1. copper zinc silicon sulfide (Pc): HSE06 computed direct gap E_g^dir 3.11 eV [expt.: Cu2ZnSiS4 (wurtz-stannite, Pmn21): smallest direct gap = 3.32 eV (300 K)]
2. La2Sn2O7 (P21/c): a learned potential, on slabs that it relaxed and DFT didn't mean surface energy γ of the equilibrium morphology (slabs relaxed by ML force field, not by DFT) 1.04 J/m², percentage area of the dominant form in the equilibrium habit, from slabs optimised with a machine-learned interatomic potential and not DFT 28 %, flatness of the equilibrium crystal shape from slabs relaxed with a machine-learning potential rather than DFT 1.154, elongation of the equilibrium crystal shape from slabs relaxed with a machine-learned potential rather than DFT 1, Wulff particle sphericity Ψ (surface slabs relaxed by a machine-learning force field, not DFT) 0.93
3. BiInS3 (P21/m): HSE06 computed direct gap E_g^dir 2.17 eV, computed band gap including spin-orbit coupling 1.40 eV [expt.: BiInS3 (Pnma): band gap = 1.3 eV (film, 500 nm, optical absorption)]
4. Ruddlesden-Popper Al2Ho2SrO7: HSE06 with spin-orbit coupling where it matters, at 300 K (remark: without spin-orbit coupling) electron density-of-states effective mass (HSE06) 0.56 m0